Computed values

compound	symmetry	system	experiment	functional	result
mullite-type Bi$_2$Ga$_4$O$_9$	-	-	band gap = 2.75 eV (powder)	HSE	calculated E$_g$^dir 4.22 eV
CO2	Pa-3	-	-	HSE	calculated E$_g$^dir 8.73 eV
SnNb2O6	C2/c	-	-	HSE	calculated E$_g$^dir 2.63 eV
ordered Cd$_{0.5}$Zn$_{0.5}$S	P$\bar{4}$m2	-	-	HSE	calculated E$_g$^dir 2.59 eV; calculated electronic band gap E$_g$ with SOC included 2.56 eV
cubic Na3PSe4	I-43m	-	-	HSE	calculated E$_g$^dir 2.01 eV
ZnNi$_4$O$_5$	C2/m	-	-	r²SCAN	calculated E$_g$^dir 2.28 eV
Ga$_2$AlN$_3$	Cmc2$_1$	-	Ga2AlN3 (alloy, P63mc): band gap = 4.09 eV (film, photoluminescence peak)	HSE	calculated E$_g$^dir 4.02 eV; ρ$_{calc}$ 5.23 g cm⁻³; formation energy ΔE$_{cp}$ relative to the most competing phases 2 meV per atom
PtTe7Se32	P1	-	-	HSE	calculated E$_g$^dir 0.89 eV
LiNbO3-type FeScO$_3$	-	-	-	HSE	calculated E$_g$^dir 4.11 eV; ρ$_{calc}$ 4.57 g cm⁻³; formation energy ΔE$_{cp}$ relative to the most competing phases 31 meV per atom
NaV3O8	P21/m	-	-	HSE	calculated E$_g$^dir 3.37 eV
ordered Sn$_{0.5}$Ge$_{0.5}$Se	Pmc2$_1$	-	-	HSE	calculated E$_g$^dir 1.48 eV
NaGaP	C2/m	-	-	HSE	calculated E$_g$^dir 1.45 eV
AlVO3	R-3	-	-	HSE	calculated E$_g$^dir 2.51 eV
chalcopyrite CuGaSe2	I-42d	-	band gap = 1.68 eV (bulk), band gap = 1.63 eV (chalcopyrite, 298 K, one of two listed values)	HSE	calculated E$_g$^dir 1.35 eV; calculated electronic band gap E$_g$ with SOC included 1.28 eV
BaCu$_2$GeS$_4$	P3$_1$21	-	band gap = 2.47 eV (powder)	HSE	calculated E$_g$^dir 2.39 eV; calculated electronic band gap E$_g$ with SOC included 2.38 eV
orthorhombic lanthanum indium oxide	Pnma	-	-	GGA-PBEsol	calculated E$_g$^dir 2.88 eV
chalcopyrite AgGaS2	I-42d	-	band gap = 2.63 eV (chalcopyrite, direct), band gap = 2.62 eV (298 K), density = 4.58 g/cm³	HSE06+D3	calculated E$_g$^dir 2.36 eV; calculated electronic band gap E$_g$ with SOC included 2.35 eV; ρ$_{calc}$ 4.81 g cm⁻³; formation energy ΔE$_{cp}$ relative to the most competing phases -72 meV per atom
Ba$_3$TiS$_5$	I4/mcm	-	-	HSE	calculated E$_g$^dir 2.26 eV; calculated electronic band gap E$_g$ with SOC included 2.26 eV
ZnMnSi$_2$O$_6$	C2/c	-	-	HSE	calculated E$_g$^dir 4.10 eV
PtGeSe	Pca21	-	-	HSE	calculated E$_g$^dir 1.53 eV; calculated electronic band gap E$_g$ with SOC included 0.90 eV
rock salt lead monoselenide	Fm$\bar{3}$m	no spin	PbSe (rocksalt, Fm-3m): smallest direct gap = 0.29 eV (300 K, direct)	r²SCAN+rVV10	calculated E$_g$^dir 0.56 eV
NaZr$_2$(PO$_4$)$_3$ (sodium dizirconium tris(phosphate))	R$\bar{3}$c	no spin	NaZr2(PO4)3 (R-3c): density = 3.2 g/cm³ (ceramic, X-ray density, XRD Rietveld refinement)	HSE	calculated E$_g$^dir 6.27 eV; ρ$_{calc}$ 3.17 g cm⁻³
AlSiSe3	P-31m	-	-	HSE	calculated E$_g$^dir 2.98 eV
Mg$_3$BiSb	P3m1	-	-	HSE	calculated E$_g$^dir 1.03 eV
CrGeO$_4$	I4$_1$md	-	-	HSE	calculated E$_g$^dir 1.11 eV
Sr$_2$GeSiAs$_4$	I$\bar{4}$	-	-	HSE	calculated E$_g$^dir 1.52 eV
AgAsS2	R-3	-	AgAsS2 (C2/c): band gap = 1.95 eV (powder, diffuse reflectance absorption edge); AgAsS2 (phase not stated): smallest direct gap = 2.14 eV (293 K, photoconductivity spectral maximum)	HSE	calculated E$_g$^dir 2.48 eV; calculated electronic band gap E$_g$ with SOC included 2.33 eV
La$_3$Sb$_5$O$_{12}$	I$\bar{4}$3m	-	-	HSE	calculated E$_g$^dir 4.35 eV; calculated electronic band gap E$_g$ with SOC included 4.34 eV; ρ$_{calc}$ 5.77 g cm⁻³; formation energy ΔE$_{cp}$ relative to the most competing phases -38 meV per atom
CaTeO$_3$ (calcium tellurite)	Pnma	-	-	HSE	calculated E$_g$^dir 4.71 eV
rhombohedral perovskite LaCuO$_3$	-	-	-	r²SCAN+rVV10	calculated E$_g$^dir 0.91 eV
orthorhombic CaVO$_3$	Pnma	-	-	HSE	calculated E$_g$^dir 2.03 eV
In$_5$SnSb$_3$Te	P1	-	-	HSE	calculated E$_g$^dir 0.31 eV; calculated electronic band gap E$_g$ with SOC included 0.09 eV